According to r²SCAN, a (01-1) slab of triclinic Ca16Ge15O46(CO2) (P-1) has a surface energy σ of 0.94 J/m^2.
At the r²SCAN level, cubic ScCu5 (F-43m) shows a cell volume per atom of 13.2 Å³ per atom.
At the r2SCANh level, Zn15TlSi16As16P16 (C2) shows a magnetic moment per atom of 0.00 μB per atom.
At the r2SCAN+rVV10 level, Sc3S2 (R-3m) shows a ρ_calc of 3.41 g/cm3, a decomposition energy ΔEd (compound minus competing phases) of 10 meV per atom, an energy of cohesion of 5.48 eV atom⁻¹ and an electronic DOS g(EF) of 0.55 per eV per atom.
According to r2SCAN+rVV10, tetragonal AgIn2PSe2 (I-4m2) has a formation energy per atom of -0.44 eV atom⁻¹.
At the HSE06 level, monoclinic TbAlGe2O7 (P21/c) (remark: 4f levels left out) shows a calculated minimum direct energy gap of 5.70 eV.
At the r²SCAN level, tetragonal Ni47PtCu16 (I4/mmm) shows a cell volume per atom of 10.8 Å³ per atom.
According to PBEsol, cubic La3Ga5O12 (lanthanum gallium garnet) (Ia-3d) has a ρ_calc of 6.32 g/cm3 and a decomposition energy ΔEd (compound minus competing phases) of -4 meV per atom.
At the HSE06 level, orthorhombic inverse perovskite Sr3SiO shows a calculated band gap Eg of 0.70 eV. As measured, Sr3SiO (Pnma) has an optical gap of 0.84 eV (from a Tauc plot for a direct gap, at room temperature, by diffuse reflectance, on a pressed powder).
According to r²SCAN, the Cu_i defect in orthorhombic Ni9GaB8 (Cmcm) (remark: with one B atom pushed out of its site) has a V(host + one Cu atom) − V(host) of 14.3 Å^3.
According to r²SCAN, tetragonal Ba3ZrNb5O12 (P4/nmm) has a ρ_calc of 6.69 g/cm3, a decomposition energy ΔEd (compound minus competing phases) of 4 meV per atom, an energy of cohesion of 6.72 eV atom⁻¹ and an electronic DOS g(EF) of 0.12 per eV per atom.
According to r²SCAN, hexagonal Zr6RuSb2 (P-62m) has a formation energy per atom of -0.66 eV atom⁻¹.
According to r²SCAN, rhombohedral Sn2NbSb(PO4)6 (10-14) (R3) (remark: may be polar) has a surface energy σ of 1.40 J/m^2.
According to r²SCAN, cubic Ni7Pd (110) (Fm-3m) has an electron work function of 4.52 eV.
At the r²SCAN level, tetragonal RbPt4Si4 (310) (I4/m) shows a surface energy σ of 0.98 J/m^2.
At the r²SCAN level, a (110) slab of tetragonal Zn2TiO4 (zinc orthotitanate) (I-42d) shows an ionization potential of 7.79 eV.
According to r²SCAN, tetragonal Mg4TeSe2S (P-4m2) has a shear modulus of elasticity of 17 GPa and a Young's modulus (Y) of 45 GPa.
At the DD-r2SCANH with spin-orbit coupling level, tetragonal CuHg2BS4 (I-4) shows a smallest vertical gap relative to the band gap Eg, both from DD-r2SCANH of 0.00 eV.
According to r²SCAN, tetragonal Cd2AsBr (I-42d) has a formation energy per atom of -0.49 eV atom⁻¹.
At the r²SCAN level, tetragonal Sr2AgAl7 (P4mm) shows a current spin polarisation (positive for majority spin) of 0.00 %, a smallest principal plasma frequency of 1.35 eV, a max. eigenvalue of the ωp tensor of 4.77 eV, a resistivity–mean free path product of 25.5 10⁻¹⁶ Ω m², a minimum ρλ over the transport axes of 18.0 10⁻¹⁶ Ω m² and a ρ0λ along the worst transport axis of 149.9 10⁻¹⁶ Ω m².
According to r2SCAN+U, triclinic Ba8Cr7SbF40 (P1) has a cell volume per atom of 14.3 Å³ per atom.
According to the study of adsorption in HSE06+D4 (starting from r2SCAN's structures), orthorhombic NbPt2 (110) (Immm) has a hydrogen adsorption energy E_ads at the HSE06-D4 level of -0.65 eV, a CO adsorption energy (HSE06+D4) of -1.82 eV and an E_ads(H) − E_ads(CO) (HSE06+D4) of 1.17 eV.
At the HSE06 with spin-orbit coupling where it matters, averaged at 300 K, over all directions level, AgCdGaTe3 (Cm) shows an average effective mass of holes with the HSE06 hybrid functional of 0.29 m₀.
At the PBEsol level, monoclinic YTa3N6 (P21/m) shows a shear modulus of elasticity of 119 GPa and a Young's modulus (Y) of 309 GPa.